Computed values

Calculations on intermetallic AgMgAuSn in F-43m, No. 216 (at 1.5 GPa) with rev-vdW-DF2 yield a V/N of 19.2 Å³/atom.
With r2SCAN, we obtain for Cd2HgF6 (cadmium mercury fluoride) in P-3m1, No. 164 (under biaxial strain of +1.5% in the (0001) plane) a V/N of 13.7 Å³/atom.
With PET-OMAD-S (machine-learned potential), we obtain for Pb5C4Ge in R3m, No. 160 (at 5 GPa) a V/N of 19.3 Å³/atom.
With r2SCAN, we obtain for intermetallic RhCo in R-3m, No. 166 a V/N of 12.7 Å³/atom.
Calculations on ordered AlP0.75As0.25 in R3m, No. 160 with SevenNet-l3i5 (machine-learned potential) yield a V/N of 21.4 Å³/atom.
With LDA, we obtain for Pb2Sn4Se3Te3 in P2/m (-3.6% biaxial strain in the (001) plane) a V/N of 27.5 Å³/atom.
Calculations on ZrWAlC (zirconium tungsten aluminum carbide) in P3m1, No. 156 (P3m1 ordered phase, 33% dissimilar pairs) with r2SCAN yield a V/N of 14.9 Å³/atom.
With SevenNet-l3i5 (machine-learned potential), we obtain for W2MoSi6 (tungsten molybdenum silicide) in C2/m, No. 12 (uniaxial strain ∥ [001]: +1.2%) a V/N of 13.7 Å³/atom.
With PBEsol, we obtain for 4H-SiC a V/N of 10.4 Å³/atom. Experiment gives SiC (R3m) a volume of 10.36 Å³/atom (diffraction).
Calculations on YSc2InN4 (yttrium scandium indium nitride) in I4/mmm, No. 139 with SevenNet-0 (machine-learned potential) yield a V/N of 12.8 Å³/atom.
With rev-vdW-DF2, we obtain for MoHfTe4 (molybdenum hafnium telluride) in P-6m2, No. 187 a V/N of 27.5 Å³/atom.
Calculations on InGa2N3 (indium gallium nitride) in Cm, No. 8 (under biaxial strain of -1% in the (001) plane) with GFN1-xTB (tight binding) yield a V/N of 14.1 Å³/atom.
With PBEsol, we obtain for CsAlMo2O8 (cesium aluminum molybdenum oxide) in P-3m1, No. 164 a V/N of 17.9 Å³/atom. In the lab, CsAlMo2O8 (P-3m1) shows a volume of 17.87 Å³/atom (diffraction).
With PBE, we obtain for Ag2PbGeO4 in P-3m1 (at 4 GPa) a V/N of 15.6 Å³/atom.
Calculations on PtSeTe in P3m1 (-1.2% biaxial strain in the (10-10) plane) with optB88-vdW yield a V/N of 23.7 Å³/atom.
Calculations on Sc2GaN3 (scandium gallium nitride) in P-3m1, No. 164 (under biaxial strain of -2.25% in the (0001) plane) with vdW-DF-C09 yield a V/N of 10.3 Å³/atom.